Relaxed structures from a DFT study of vanadium (V, which isn't a vacancy) on Zr's site in Pb2ZrTiO6 (R3m)

They can include metastable forms and reference structures, such as a clean host or a free molecule. Learned potentials proposed many of the starting structures, and made any amorphous part.

A periodic cell (O78Pb26Ti13VZr12, atomic moments summing to 0.9 μB), relaxed in r2SCAN with forces of up to 0.11 eV/Å left:
130
Lattice="11.4679 -3.3105 4.7477 8.6009 1.6552 -9.4954 2.867 8.2762 9.4954" pbc="T T T"
O 9.97 2.42 -7.629
Ti 8.61 1.671 -6.25
O 7.166 0.827 -5.337
O 10.043 0.819 -5.33
O 12.924 0.825 -5.312
O 8.608 3.312 -5.33
Pb 11.478 3.328 -4.768
Zr 11.479 -0.01 -3.865
Zr 17.223 0.015 -3.893
Zr 8.605 4.965 -3.873
O 13 -0.883 -2.881
O 15.712 -0.899 -2.883
O 18.72 -0.919 -2.895
O 11.458 1.748 -2.861
O 17.196 1.749 -2.872
O 5.704 1.75 -2.871
O 7.063 4.099 -2.884
O 10.122 4.086 -2.875
O 12.829 4.072 -2.88
Pb 8.615 1.629 -2.369
Pb 14.377 1.688 -2.441
Pb 11.508 6.586 -2.448
Ti 14.329 -1.655 -1.507
Ti 5.758 3.311 -1.497
Ti 11.464 3.281 -1.493
Ti 17.211 3.313 -1.513
O 2.844 0.003 -0.579
O 14.306 -0.001 -0.576
O 4.309 2.469 -0.568
O 7.179 2.484 -0.578
O 12.898 2.478 -0.577
O 15.77 2.458 -0.572
O 18.637 2.483 -0.572
O 11.473 4.964 -0.593
O 17.205 4.967 -0.573
O 12.906 7.435 -0.583
O 10.047 7.475 -0.567
O 8.555 0.03 -0.524
O 9.994 2.506 -0.526
Pb 11.533 -0.046 -0.094
Pb 5.934 0.058 -0.053
Pb 8.64 4.77 -0.051
Pb 17.201 0.032 -0.034
Pb 14.349 4.994 -0.042
Zr 2.929 1.637 0.902
V 8.708 1.593 0.873
Zr 14.335 1.66 0.887
Zr 11.447 6.595 0.866
O 11.419 -1.51 1.841
O 12.739 0.811 1.841
O 7.157 0.926 1.769
O 9.971 0.866 1.766
O 8.516 3.272 1.765
O 4.439 0.775 1.883
O 15.826 0.754 1.876
O 2.831 3.408 1.882
O 14.342 3.415 1.874
O 20.067 3.411 1.874
O 9.972 5.639 1.859
O 7.278 5.698 1.876
O 18.715 5.735 1.857
O 13.003 5.763 1.856
O 15.693 5.764 1.882
O 11.497 8.351 1.87
Pb 6.057 3.124 2.186
Pb 8.607 -1.68 2.295
Pb 14.462 -1.704 2.308
Pb 11.467 3.312 2.299
Pb 17.232 3.342 2.319
Pb 14.265 8.243 2.305
Pb 8.599 8.378 2.295
Ti 8.613 5.006 3.25
Ti 14.345 4.956 3.248
Ti 5.715 -0.035 3.253
Ti 11.549 -0.042 3.268
Ti 20.082 4.954 3.251
O 10.038 -0.81 4.143
O 11.441 1.647 4.143
O 10.025 4.092 4.14
O 7.205 -0.799 4.153
O 12.913 -0.819 4.193
O 5.776 1.644 4.164
O 17.197 1.657 4.178
O 7.197 4.109 4.164
O 12.893 4.138 4.158
O 15.767 4.144 4.187
O 4.262 4.166 4.248
O 18.611 4.17 4.172
O 8.622 6.603 4.187
O 14.312 6.627 4.173
O 20.056 6.627 4.157
Pb 8.625 1.644 4.668
Pb 14.362 1.665 4.741
Pb 5.717 6.598 4.725
Pb 11.496 6.633 4.729
Pb 17.227 6.569 4.714
Zr 5.752 3.294 5.588
Zr 11.462 3.316 5.611
Zr 17.242 3.275 5.638
Zr 8.618 8.281 5.618
O 7.25 2.426 6.632
O 9.948 2.435 6.621
O 12.967 2.435 6.603
O 15.656 2.477 6.623
O 17.215 5.048 6.621
O 5.755 5.063 6.6
O 11.47 5.078 6.613
O 4.378 7.391 6.614
O 7.071 7.432 6.617
O 10.13 7.425 6.626
O 12.812 7.43 6.64
Pb 11.532 0.047 7.057
Pb 8.596 4.947 7.067
Pb 14.35 4.885 7.05
Ti 14.39 1.622 7.997
Ti 5.746 6.623 8.001
Ti 11.482 6.63 8.007
O 12.89 0.834 8.916
O 14.326 3.328 8.912
O 7.155 5.766 8.917
O 10.028 5.8 8.907
O 12.897 5.81 8.927
O 15.756 5.816 8.924
O 18.646 5.799 8.911
Pb 11.476 3.292 9.456
Pb 2.903 8.242 9.467
Zr 8.611 4.988 10.371
Zr 14.335 4.964 10.374
O 12.806 4.106 11.364
O 8.709 6.753 11.359

A periodic cell (O78Pb26Ti13VZr12, charge -1, atomic moments summing to 1.8 μB), relaxed in r2SCAN:
130
Lattice="11.4679 -3.3105 4.7477 8.6009 1.6552 -9.4954 2.867 8.2762 9.4954" pbc="T T T"
O 9.994 2.422 -7.634
Ti 8.665 1.655 -6.258
O 7.188 0.847 -5.341
O 10.059 0.817 -5.322
O 15.786 0.829 -5.315
O 12.921 0.851 -5.328
O 8.648 3.319 -5.345
Pb 11.544 3.302 -4.783
Zr 11.522 0.001 -3.877
Zr 17.249 0.025 -3.905
Zr 8.642 4.954 -3.878
O 13.042 -0.873 -2.884
O 15.74 -0.877 -2.884
O 18.761 -0.852 -2.892
O 5.743 1.746 -2.876
O 11.493 1.748 -2.87
O 17.224 1.773 -2.884
O 7.122 4.057 -2.869
O 10.151 4.072 -2.875
O 12.859 4.076 -2.892
Pb 8.662 1.666 -2.383
Pb 14.394 1.678 -2.434
Pb 11.46 6.67 -2.445
Ti 14.361 -1.641 -1.501
Ti 5.789 3.321 -1.499
Ti 11.5 3.32 -1.5
Ti 17.24 3.311 -1.518
O 2.873 0.017 -0.591
O 14.394 0.007 -0.575
O 4.329 2.467 -0.585
O 12.945 2.48 -0.587
O 15.8 2.489 -0.577
O 18.667 2.479 -0.582
O 11.508 4.98 -0.587
O 17.239 4.976 -0.586
O 10.077 7.454 -0.591
O 12.92 7.473 -0.584
O 8.611 0.018 -0.533
O 7.194 2.435 -0.534
O 10.086 2.503 -0.529
Pb 17.214 0.001 -0.036
Pb 5.902 0.095 -0.031
Pb 11.398 0.122 -0.035
Pb 8.664 4.866 -0.034
Pb 14.392 4.981 -0.035
V 8.644 1.698 0.801
Zr 2.925 1.661 0.876
Zr 14.364 1.664 0.88
Zr 11.504 6.619 0.868
O 10.02 0.778 1.802
O 8.569 3.325 1.814
O 9.988 5.692 1.849
O 11.461 -1.515 1.86
O 4.428 0.801 1.876
O 7.145 0.768 1.887
O 12.784 0.844 1.857
O 15.871 0.762 1.878
O 2.878 3.425 1.858
O 14.382 3.423 1.857
O 20.107 3.39 1.854
O 7.288 5.703 1.862
O 18.735 5.695 1.867
O 13.031 5.76 1.857
O 15.73 5.757 1.861
O 11.458 8.379 1.86
Pb 8.663 -1.299 2.201
Pb 14.46 -1.7 2.302
Pb 5.978 3.239 2.253
Pb 11.408 3.274 2.269
Pb 17.28 3.388 2.304
Pb 14.464 8.278 2.303
Pb 8.656 8.368 2.282
Ti 5.798 0.029 3.225
Ti 11.536 0.006 3.239
Ti 8.633 4.998 3.232
Ti 14.359 4.96 3.236
Ti 20.108 5.016 3.25
O 10.041 -0.783 4.149
O 11.447 1.676 4.142
O 10.048 4.112 4.139
O 12.917 -0.798 4.176
O 17.241 1.634 4.186
O 5.778 1.669 4.175
O 7.21 4.127 4.163
O 12.924 4.149 4.156
O 15.801 4.13 4.161
O 18.656 4.14 4.154
O 4.333 4.159 4.181
O 8.647 6.612 4.167
O 14.369 6.625 4.166
O 20.103 6.584 4.229
Pb 8.66 1.698 4.677
Pb 14.398 1.679 4.725
Pb 5.725 6.647 4.713
Pb 11.536 6.638 4.714
Pb 17.284 6.639 4.71
Zr 5.767 3.33 5.612
Zr 11.505 3.324 5.609
Zr 17.261 3.317 5.614
Zr 8.646 8.276 5.608
O 7.286 2.463 6.624
O 9.978 2.452 6.609
O 13.014 2.451 6.598
O 15.704 2.471 6.601
O 5.773 5.089 6.606
O 11.483 5.083 6.602
O 17.258 5.067 6.609
O 4.401 7.411 6.601
O 7.098 7.442 6.61
O 10.165 7.431 6.62
O 12.848 7.417 6.621
Pb 11.521 -0.001 7.056
Pb 8.631 4.942 7.062
Pb 14.382 4.933 7.066
Ti 14.399 1.639 7.99
Ti 5.772 6.626 7.993
Ti 11.5 6.647 7.993
O 12.932 0.835 8.911
O 14.364 3.323 8.905
O 7.182 5.774 8.911
O 10.055 5.817 8.913
O 12.927 5.804 8.912
O 15.816 5.771 8.91
O 18.682 5.807 8.91
Pb 11.522 3.287 9.471
Pb 2.909 8.262 9.459
Zr 8.663 4.994 10.368
Zr 14.348 5.008 10.37
O 12.861 4.06 11.359
O 8.595 6.727 11.377

A periodic cell (O36Pb12Ti6VZr5, charge +1), relaxed in HSE06 with forces of up to 0.24 eV/Å left:
60
Lattice="5.7339 -6.621 -4.7477 -2.867 8.2762 -4.7477 5.7339 6.621 4.7477" pbc="T T T"
O 4.432 2.523 -7.796
Ti 2.779 1.606 -6.165
O 5.732 -1.665 -5.327
O 4.299 0.845 -5.346
O 2.885 3.296 -5.327
O 1.434 5.82 -5.323
O 4.321 5.776 -5.342
O 7.126 5.773 -5.333
Pb 5.74 3.328 -4.787
Pb 2.893 -1.672 -4.724
Pb -0.004 3.335 -4.713
Zr 5.767 0.01 -3.866
Zr 2.864 4.976 -3.883
Zr 8.597 5.017 -3.896
O 1.314 9.148 -3.039
O 7.25 -0.98 -2.891
O 4.231 -0.864 -2.874
O 5.749 1.762 -2.867
O 1.335 4.098 -2.88
O 7.091 4.129 -2.862
O 4.394 4.155 -2.857
O 2.837 6.766 -2.898
O 8.627 6.773 -2.889
O 4.139 9.107 -2.873
O 7.325 9.099 -2.871
Pb 5.732 -3.282 -2.418
Pb 8.634 1.887 -2.428
Pb 5.74 6.417 -2.43
Pb -0.002 6.619 -2.403
Pb 2.868 1.64 -2.349
Ti 2.876 -1.618 -1.463
Ti 0.035 3.294 -1.459
Ti 5.708 3.261 -1.457
Ti 8.599 -1.543 -1.44
Ti 2.951 8.222 -1.441
O 2.867 0.043 -0.566
O 1.438 2.471 -0.565
O 4.287 2.455 -0.562
O 7.159 2.495 -0.555
O 10.034 2.488 -0.555
O 5.712 4.954 -0.565
O 1.429 7.463 -0.607
O 2.829 9.91 -0.586
O 4.319 12.42 -0.563
O 8.588 -0.015 -0.513
O 4.279 7.438 -0.527
O 7.17 7.428 -0.525
Pb 5.702 0.035 -0.045
Pb 0.059 0.072 -0.031
Pb 2.854 4.855 -0.037
V 2.879 1.616 0.939
Zr 8.609 1.649 0.937
Zr 5.707 6.575 0.935
O 2.866 3.136 1.682
O 8.605 3.409 1.887
O 4.196 5.627 1.879
O 7.236 5.727 1.903
O 5.701 8.344 1.895
O 4.328 10.666 1.866
Pb 5.769 3.302 2.333

A periodic cell (O36Pb12Ti6VZr5, net moment 1 μB), relaxed in HSE06 with forces of up to 0.11 eV/Å left:
60
Lattice="5.7339 -6.621 -4.7477 -2.867 8.2762 -4.7477 5.7339 6.621 4.7477" pbc="T T T"
O 4.285 2.56 -7.713
Ti 2.831 1.63 -6.197
O 5.703 -1.653 -5.317
O 4.296 0.851 -5.333
O 2.873 3.304 -5.297
O 4.291 5.8 -5.322
O 7.097 5.763 -5.314
O 1.36 5.85 -5.235
Pb 5.789 3.312 -4.79
Pb 2.87 -1.643 -4.714
Pb 0.029 3.329 -4.729
Zr 5.757 -0.006 -3.855
Zr 2.878 4.963 -3.885
Zr 8.608 5.017 -3.903
O 1.319 9.122 -2.992
O 7.23 -0.928 -2.872
O 5.725 1.764 -2.856
O 1.322 4.12 -2.871
O 7.087 4.119 -2.871
O 8.614 6.745 -2.872
O 2.843 6.773 -2.9
O 4.133 9.125 -2.893
O 4.179 -0.808 -2.845
O 4.388 4.152 -2.841
O 7.263 9.08 -2.836
Pb 6.072 -3.479 -2.535
Pb 2.845 1.578 -2.36
Pb 8.622 1.862 -2.414
Pb 5.803 6.444 -2.438
Pb 0.029 6.664 -2.41
Ti 2.926 -1.66 -1.463
Ti 8.618 -1.58 -1.459
Ti 0.017 3.325 -1.481
Ti 5.688 3.264 -1.463
Ti 2.946 8.236 -1.463
O 1.386 2.497 -0.572
O 7.135 2.499 -0.569
O 10.004 2.494 -0.564
O 5.721 4.967 -0.569
O 1.409 7.494 -0.605
O 2.807 9.921 -0.604
O 4.278 12.424 -0.578
O 2.777 0.047 -0.534
O 8.524 -0.023 -0.519
O 4.259 2.498 -0.514
O 7.191 7.434 -0.543
O 4.286 7.482 -0.544
Pb 5.83 -0.031 -0.061
Pb 0.197 0.088 -0.014
Pb 2.876 4.771 0.004
V 2.964 1.58 0.888
Zr 8.647 1.659 0.928
Zr 5.697 6.597 0.914
O 2.748 3.242 1.755
O 8.54 3.426 1.895
O 4.196 5.665 1.892
O 7.215 5.765 1.887
O 5.719 8.366 1.875
O 4.323 10.659 1.851
Pb 5.814 3.316 2.312

A periodic cell (O36Pb12Ti6VZr5, charge -1, net moment 2 μB), relaxed in HSE06 with forces of up to 0.11 eV/Å left:
60
Lattice="5.7339 -6.621 -4.7477 -2.867 8.2762 -4.7477 5.7339 6.621 4.7477" pbc="T T T"
O 4.197 2.418 -7.603
Ti 2.899 1.676 -6.225
O 4.273 0.816 -5.301
O 2.821 3.287 -5.28
O 4.302 5.736 -5.325
O 7.097 5.724 -5.325
O 5.73 -1.737 -5.239
O 1.355 5.826 -5.231
Pb 5.832 3.391 -4.803
Pb 2.873 -1.623 -4.73
Pb 0.111 3.287 -4.736
Zr 5.749 0.011 -3.868
Zr 2.895 4.982 -3.857
Zr 8.664 4.999 -3.898
O 1.351 8.997 -2.954
O 7.227 -0.941 -2.869
O 5.744 1.743 -2.856
O 1.362 4.061 -2.851
O 4.393 4.103 -2.857
O 7.115 4.08 -2.909
O 2.834 6.744 -2.872
O 8.524 6.697 -2.861
O 4.137 9.127 -2.886
O 4.189 -0.839 -2.848
O 7.207 9.049 -2.84
Pb 6.06 -3.394 -2.514
Pb 0.095 6.965 -2.513
Pb 2.81 1.596 -2.389
Pb 8.611 1.866 -2.432
Pb 5.929 6.571 -2.442
Ti 2.92 -1.673 -1.484
Ti 8.611 -1.591 -1.462
Ti 5.688 3.28 -1.496
Ti 0.023 3.35 -1.475
Ti 2.925 8.251 -1.481
O 2.779 0.004 -0.556
O 10.024 2.448 -0.576
O 7.167 2.49 -0.594
O 5.752 4.967 -0.597
O 7.164 7.44 -0.568
O 1.413 7.467 -0.578
O 2.79 9.923 -0.605
O 4.266 12.41 -0.594
O 8.566 -0.056 -0.521
O 1.394 2.425 -0.547
O 4.33 2.487 -0.527
O 4.273 7.494 -0.546
Pb 0.141 0.11 -0.01
Pb 5.665 0.101 0.009
Pb 2.863 4.816 0.028
V 2.875 1.643 0.797
Zr 8.622 1.666 0.896
Zr 5.707 6.591 0.88
O 2.73 3.279 1.785
O 8.546 3.421 1.877
O 4.206 5.654 1.88
O 7.23 5.761 1.862
O 5.769 8.336 1.864
O 4.34 10.621 1.878
Pb 5.755 3.287 2.311

A periodic cell (O36Pb12Ti6VZr5, charge -2, net moment 3 μB), relaxed in HSE06 with forces of up to 0.14 eV/Å left:
60
Lattice="5.7339 -6.621 -4.7477 -2.867 8.2762 -4.7477 5.7339 6.621 4.7477" pbc="T T T"
O 4.183 2.422 -7.576
Ti 2.909 1.682 -6.233
O 4.274 0.832 -5.298
O 2.825 3.292 -5.286
O 7.119 5.739 -5.317
O 4.299 5.755 -5.304
O 5.717 -1.717 -5.237
O 1.367 5.789 -5.245
Pb 5.816 3.373 -4.76
Pb 2.867 -1.647 -4.728
Pb 0.094 3.288 -4.739
Zr 5.736 0.001 -3.88
Zr 2.878 4.975 -3.861
Zr 8.672 4.994 -3.889
O 7.222 -0.886 -2.86
O 4.199 -0.84 -2.86
O 5.741 1.751 -2.872
O 1.361 4.062 -2.858
O 4.392 4.095 -2.866
O 7.114 4.086 -2.919
O 2.852 6.711 -2.864
O 8.539 6.709 -2.876
O 1.473 8.976 -2.863
O 7.212 9.045 -2.872
O 4.177 9.099 -2.88
Pb 6.078 -3.396 -2.505
Pb 0.104 7.025 -2.534
Pb 2.776 1.544 -2.372
Pb 8.597 1.783 -2.41
Pb 5.885 6.6 -2.425
Pb 2.731 11.49 -2.438
Ti 2.9 -1.699 -1.488
Ti 8.607 -1.629 -1.484
Ti 5.685 3.284 -1.507
Ti 0.017 3.362 -1.482
Ti 2.896 8.261 -1.493
O 2.83 -0.061 -0.558
O 8.589 -0.034 -0.554
O 10.022 2.448 -0.594
O 7.177 2.48 -0.605
O 5.759 4.972 -0.599
O 1.42 7.462 -0.566
O 4.289 7.481 -0.563
O 7.157 7.451 -0.585
O 2.805 9.924 -0.591
O 4.271 12.387 -0.605
O 1.37 2.481 -0.549
O 4.354 2.501 -0.531
Pb 0.092 0.11 0.018
Pb 5.63 0.088 0.028
Pb 2.846 4.814 0.05
V 2.86 1.655 0.749
Zr 8.604 1.664 0.875
Zr 5.711 6.593 0.865
O 8.57 3.422 1.843
O 7.253 5.784 1.85
O 2.769 3.408 1.893
O 4.223 5.691 1.883
O 5.783 8.337 1.855
O 4.355 10.628 1.864

A periodic cell (O36Pb12Ti6VZr5, charge -3), relaxed in HSE06 with forces of up to 0.13 eV/Å left:
60
Lattice="5.7339 -6.621 -4.7477 -2.867 8.2762 -4.7477 5.7339 6.621 4.7477" pbc="T T T"
O 4.247 2.402 -7.597
Pb 2.952 4.912 -7.157
Ti 2.873 1.667 -6.288
O 5.719 -1.686 -5.275
O 4.291 0.813 -5.32
O 2.873 3.297 -5.317
O 4.3 5.738 -5.325
O 7.14 5.71 -5.319
O 1.451 5.776 -5.307
Pb 2.872 -1.657 -4.732
Pb 5.713 3.369 -4.745
Zr 5.731 -0.015 -3.907
Zr 2.82 4.974 -3.891
Zr 8.611 4.983 -3.911
O 7.244 -0.896 -2.887
O 4.215 -0.841 -2.858
O 5.713 1.736 -2.865
O 1.356 4.046 -2.864
O 4.379 4.096 -2.879
O 7.092 4.065 -2.89
O 2.844 6.712 -2.887
O 8.593 6.709 -2.885
O 4.216 9.039 -2.888
O 1.505 9.076 -2.863
O 7.26 9.075 -2.881
Pb -0.027 6.95 -2.485
Pb 2.585 11.443 -2.471
Pb 8.609 1.678 -2.394
Pb 5.726 6.632 -2.4
Pb 2.839 1.597 -2.339
Ti 8.58 -1.688 -1.553
Ti 2.834 -1.679 -1.519
Ti 0.008 3.33 -1.496
Ti 5.708 3.284 -1.521
Ti 2.837 8.271 -1.547
O 8.611 -0.015 -0.588
O 7.163 2.479 -0.577
O 10.018 2.464 -0.583
O 5.744 4.967 -0.59
O 4.299 7.45 -0.586
O 7.158 7.443 -0.593
O 1.403 7.466 -0.583
O 2.877 9.916 -0.581
O 2.875 0 -0.507
O 1.403 2.483 -0.524
O 4.318 2.487 -0.524
O 4.318 12.405 -0.527
Pb 0.121 0.097 0.005
Pb 5.587 0.059 -0.017
Pb 2.831 4.802 0.007
Pb 5.7 9.935 0.014
Zr 8.586 1.633 0.843
V 2.851 1.651 0.753
Zr 5.718 6.596 0.853
O 8.615 3.407 1.846
O 2.881 3.349 1.858
O 4.223 5.689 1.856
O 7.269 5.795 1.878
O 5.731 8.338 1.866
O 4.356 10.66 1.864

A periodic cell (O36Pb12Ti6VZr5, charge -3, net moment 2 μB), relaxed in HSE06 with forces of up to 0.13 eV/Å left:
60
Lattice="5.7339 -6.621 -4.7477 -2.867 8.2762 -4.7477 5.7339 6.621 4.7477" pbc="T T T"
O 4.245 2.332 -7.586
Ti 2.862 1.671 -6.245
O 5.685 -1.717 -5.262
O 4.278 0.812 -5.324
O 2.884 3.282 -5.308
O 4.352 5.735 -5.29
O 1.572 5.763 -5.305
O 7.15 5.758 -5.32
Pb 5.7 3.362 -4.733
Zr 5.738 -0.009 -3.907
Zr 8.613 4.994 -3.894
Zr 2.826 4.968 -3.836
O 4.223 -0.855 -2.892
O 7.21 -0.916 -2.873
O 5.697 1.731 -2.877
O 1.324 4.074 -2.864
O 4.405 4.102 -2.879
O 7.089 4.062 -2.92
O 2.877 6.71 -2.868
O 8.571 6.697 -2.869
O 4.232 9.044 -2.854
O 7.271 9.065 -2.901
O 1.52 9.028 -2.842
Pb -0.05 7.04 -2.543
Pb 2.564 11.433 -2.478
Pb 5.721 -3.306 -2.38
Pb 8.636 1.697 -2.415
Pb 5.724 6.628 -2.426
Pb 2.83 1.501 -2.308
Ti 2.805 -1.736 -1.57
Ti 8.577 -1.689 -1.489
Ti 0.002 3.346 -1.478
Ti 5.714 3.294 -1.502
Ti 2.855 8.27 -1.505
O 8.604 -0.02 -0.607
O 10.014 2.44 -0.634
O 1.361 2.484 -0.554
O 7.183 2.491 -0.614
O 5.753 4.976 -0.614
O 4.296 7.45 -0.598
O 1.423 7.451 -0.574
O 7.146 7.462 -0.617
O 2.843 9.904 -0.588
O 2.937 0.037 -0.508
O 4.361 2.535 -0.522
O 4.292 12.361 -0.528
Pb 5.456 -0.005 -0.03
Pb 0.156 0.111 0.022
Pb 8.605 4.926 -0.007
Pb 5.706 9.954 0.026
Pb 2.842 4.821 0.064
Zr 8.569 1.591 0.845
V 2.856 1.701 0.783
Zr 5.711 6.611 0.854
O 8.673 3.361 1.772
O 7.252 5.806 1.821
O 5.729 8.358 1.832
O 2.942 3.452 1.919
O 4.215 5.751 1.851
O 4.337 10.64 1.851

A periodic cell (O36Pb12Ti6VZr5, charge -3, net moment 2 μB), relaxed in HSE06:
60
Lattice="5.7339 -6.621 -4.7477 -2.867 8.2762 -4.7477 5.7339 6.621 4.7477" pbc="T T T"
O 4.215 2.401 -7.577
Ti 2.875 1.679 -6.234
O 5.72 -1.707 -5.265
O 4.266 0.8 -5.324
O 2.834 3.254 -5.278
O 4.254 5.65 -5.264
O 7.173 5.599 -5.28
O 1.345 5.772 -5.228
Pb 5.762 3.505 -4.789
Pb 2.872 -1.637 -4.721
Pb -0.001 3.312 -4.724
Zr 5.718 0.028 -3.891
Zr 2.851 4.977 -3.875
Zr 8.622 5.003 -3.873
O 4.189 -0.86 -2.864
O 7.188 -0.877 -2.902
O 7.138 4.011 -2.884
O 4.389 4.079 -2.864
O 2.88 6.693 -2.863
O 8.591 6.715 -2.887
O 4.232 9.034 -2.891
O 7.241 9.043 -2.872
O 5.692 1.723 -2.838
O 1.357 4.013 -2.85
O 1.52 8.98 -2.838
Pb 6.117 -3.365 -2.502
Pb 0.035 7.03 -2.529
Pb 8.59 1.763 -2.393
Pb 5.7 6.684 -2.422
Pb 2.85 1.631 -2.337
Ti 2.911 -1.69 -1.489
Ti 8.605 -1.598 -1.525
Ti 5.702 3.302 -1.51
Ti 0.018 3.369 -1.485
Ti 2.845 8.291 -1.5
O 2.843 -0.064 -0.558
O 8.594 0.044 -0.551
O 1.359 2.454 -0.553
O 7.15 2.465 -0.573
O 9.999 2.492 -0.591
O 5.761 4.963 -0.62
O 4.315 7.436 -0.609
O 7.159 7.432 -0.607
O 1.421 7.464 -0.569
O 2.927 9.886 -0.568
O 4.269 12.403 -0.6
O 4.34 2.5 -0.546
Pb 0.129 0.106 0.019
Pb 5.691 0.118 0.028
Pb 2.856 4.834 0.06
V 2.879 1.645 0.749
Zr 5.733 6.614 0.849
Zr 8.63 1.665 0.875
O 4.289 5.648 1.83
O 7.253 5.765 1.843
O 2.745 3.394 1.877
O 8.56 3.418 1.857
O 5.715 8.335 1.856
O 4.382 10.657 1.854
Pb 5.63 3.336 2.357

A periodic cell (O36Pb12Ti6VZr5, charge +1), relaxed in DD-RSH-CAM with forces of up to 0.16 eV/Å left:
60
Lattice="5.7339 -6.621 -4.7477 -2.867 8.2762 -4.7477 5.7339 6.621 4.7477" pbc="T T T"
O 4.437 2.523 -7.828
Ti 2.765 1.599 -6.155
O 4.297 0.85 -5.353
O 4.321 5.783 -5.35
O 5.741 -1.662 -5.333
O 2.885 3.294 -5.335
O 1.433 5.82 -5.329
O 7.127 5.777 -5.338
Pb 5.739 3.33 -4.759
Pb 2.898 -1.671 -4.699
Pb -0.008 3.328 -4.69
Zr 5.768 0.008 -3.857
Zr 2.863 4.978 -3.876
Zr 8.595 5.023 -3.886
O 1.314 9.145 -3.068
O 7.256 -0.972 -2.887
O 4.235 -0.869 -2.883
O 5.753 1.761 -2.876
O 1.331 4.103 -2.891
O 7.095 4.129 -2.867
O 4.394 4.158 -2.868
O 2.836 6.764 -2.893
O 8.626 6.777 -2.886
O 4.143 9.099 -2.869
O 7.326 9.098 -2.866
Pb 5.74 -3.285 -2.398
Pb 8.636 1.898 -2.405
Pb 5.736 6.406 -2.412
Pb -0.004 6.629 -2.378
Pb 2.867 1.638 -2.34
Ti 2.874 -1.622 -1.469
Ti 0.034 3.301 -1.463
Ti 5.709 3.259 -1.465
Ti 8.6 -1.527 -1.428
Ti 2.964 8.214 -1.431
O 2.867 0.039 -0.591
O 1.435 2.471 -0.596
O 4.288 2.451 -0.595
O 7.158 2.495 -0.561
O 10.034 2.495 -0.559
O 5.707 4.95 -0.57
O 1.431 7.466 -0.612
O 2.832 9.905 -0.593
O 4.315 12.422 -0.568
O 8.592 -0.005 -0.511
O 4.283 7.426 -0.529
O 7.163 7.423 -0.527
Pb 5.704 0.033 -0.022
Pb 0.057 0.082 -0.009
Pb 2.852 4.849 -0.015
V 2.883 1.613 0.923
Zr 8.611 1.647 0.948
Zr 5.705 6.574 0.945
O 2.869 3.131 1.649
O 8.603 3.407 1.885
O 4.193 5.63 1.886
O 7.234 5.723 1.894
O 5.694 8.346 1.885
O 4.327 10.673 1.859
Pb 5.757 3.292 2.352

A periodic cell (O36Pb12Ti6VZr5, net moment 1 μB), relaxed in DD-RSH-CAM with forces of up to 0.13 eV/Å left:
60
Lattice="5.7339 -6.621 -4.7477 -2.867 8.2762 -4.7477 5.7339 6.621 4.7477" pbc="T T T"
O 4.287 2.561 -7.732
Ti 2.824 1.622 -6.191
O 5.708 -1.649 -5.325
O 4.298 0.847 -5.342
O 2.884 3.3 -5.31
O 4.299 5.799 -5.329
O 7.104 5.767 -5.323
O 1.358 5.857 -5.237
Pb 5.792 3.307 -4.763
Pb 2.862 -1.64 -4.688
Pb 0.025 3.327 -4.71
Zr 2.875 4.963 -3.887
Zr 8.61 5.02 -3.899
Zr 5.762 -0.011 -3.846
O 1.328 9.122 -3.011
O 7.233 -0.924 -2.87
O 4.179 -0.808 -2.856
O 5.722 1.76 -2.863
O 1.321 4.116 -2.885
O 4.386 4.15 -2.855
O 7.089 4.124 -2.88
O 8.614 6.748 -2.876
O 2.847 6.77 -2.902
O 4.142 9.115 -2.889
O 7.271 9.079 -2.839
Pb 6.087 -3.482 -2.522
Pb 8.608 1.866 -2.395
Pb 5.797 6.444 -2.414
Pb 0.03 6.67 -2.385
Pb 2.836 1.587 -2.341
Ti 2.928 -1.66 -1.464
Ti 0.013 3.33 -1.485
Ti 5.687 3.262 -1.471
Ti 2.961 8.223 -1.452
Ti 8.622 -1.564 -1.448
O 1.377 2.496 -0.595
O 7.13 2.5 -0.574
O 9.995 2.503 -0.572
O 5.711 4.962 -0.577
O 7.184 7.434 -0.551
O 1.413 7.495 -0.614
O 2.822 9.915 -0.614
O 4.281 12.427 -0.584
O 8.53 -0.013 -0.52
O 2.777 0.051 -0.549
O 4.253 2.5 -0.539
O 4.294 7.469 -0.545
Pb 5.835 -0.029 -0.035
Pb 0.199 0.092 0.001
Pb 2.863 4.767 0.022
V 2.969 1.58 0.886
Zr 8.652 1.66 0.943
Zr 5.692 6.595 0.924
O 2.743 3.242 1.737
O 4.326 10.666 1.847
O 8.536 3.428 1.895
O 4.191 5.665 1.892
O 7.21 5.764 1.875
O 5.703 8.366 1.866
Pb 5.804 3.307 2.34
